crystal & symmetry & system & method & remark & theoretical band gap [eV] & lab value \\
\hline
rhombohedral ordered Sn$_{0.25}$Ge$_{0.125}$Si$_{0.625}$ & R3m & - & PBE0 & - & 1.01 & - \\
trigonal MoSSe & P$\bar{3}$m1 & - & r2SCAN+SOC & - & 0.68 & MoSSe (P3m1): optical gap 1.68 eV (film, 1 layer, photoluminescence) \\
MgO & Fm-3m & - & HSE03 & - & 5.89 & band gap 7.77 eV (reflectance) \\
cubic perovskite silver tantalate & - & - & r²SCAN & - & 2.34 & - \\
trigonal MgZn$_{2}$O$_{3}$ & P3m1 & P3m1-ordered, unlike-pair fraction 17% & PBE0@PBE & - & 3.75 & MgZn2O3 (alloy, P63mc): band gap 3.99 eV (film, optical transmission) \\
low-temperature lithium arsenate & - & - & HSEsol & - & 5.97 & - \\
HfNbO4 & P-4m2 & +2% biaxial strain in the (001) plane, other dimensions held & PBE & - & 0.00 & - \\
orthorhombic LiLa$_{4}$AuO$_{8}$ & Cmmm & uniaxially strained by +1.5% along [001] & HSE06@PBE & - & 3.41 & - \\
rock-salt yttrium arsenide & - & at a pressure of 4.5 GPa & r²SCAN & - & 0.00 & - \\
W3MoTe8 & P-6m2 & +1.5% biaxial strain in the (0001) plane & r2SCAN+rVV10 & - & 0.76 & - \\
hexagonal dichromium nitride & - & +1.5% equibiaxial strain in (0001) & PBEsol & - & 0.00 & unstrained Cr2N (P-31m): band gap 0 eV (metallic, no gap) \\
AgSbCl4 & C2/m & +3% biaxial strain in the (100) plane, other dimensions held & PBE+D3(BJ) & - & 1.52 & - \\
orthorhombic ordered Sn$_{0.5}$Ge$_{0.5}$ & Fmmm & +1.5% [010]/[100] shear strain & MS2 & - & 0.00 & - \\
tetragonal GeSb$_{2}$Te$_{4}$ (GST124) & I$\bar{4}$m2 & - & PBE+rVV10L & - & 0.00 & - \\
trigonal Ge$_{2}$Ga$_{2}$Te$_{5}$ & P$\bar{3}$m1 & - & MS2 & - & 0.00 & - \\
BeZn2Se3 & Immm & - & LDA & - & 0.00 & - \\
monoclinic Al$_{8}$Te$_{2}$Se$_{5}$S & Pm & at the lattice parameters of Ga$_{8}$Te$_{2}$Se$_{5}$S & HSE06 & - & 1.42 & - \\
WNb4CN4 & P3m1, no. 156 & - & LDA & - & 0.00 & - \\
orthorhombic MnP (manganese phosphide) & Pnma & at the lattice parameters of MnAs & revPBE & doubtful & 0.00 & - \\
rhombohedral MgGeN$_{2}$ (magnesium germanium nitride) & R3m & - & HSEsol & - & 1.40 & MgGeN2 (Pna21): band gap 4.28 eV (film, optical transmittance) \\
cubic Fe$_{5}$W$_{3}$ & Im$\bar{3}$m & - & WC & - & 0.00 & - \\
monoclinic Ru$_{2}$PdNiSi$_{4}$ & Pm & - & PBEsol & - & 0.00 & - \\
tetragonal SbMnO$_{3}$ & I4mm & - & r²SCAN & - & 0.23 & - \\
α-germanium telluride & - & - & PBE & - & 0.56 & optical gap 0.5 eV \\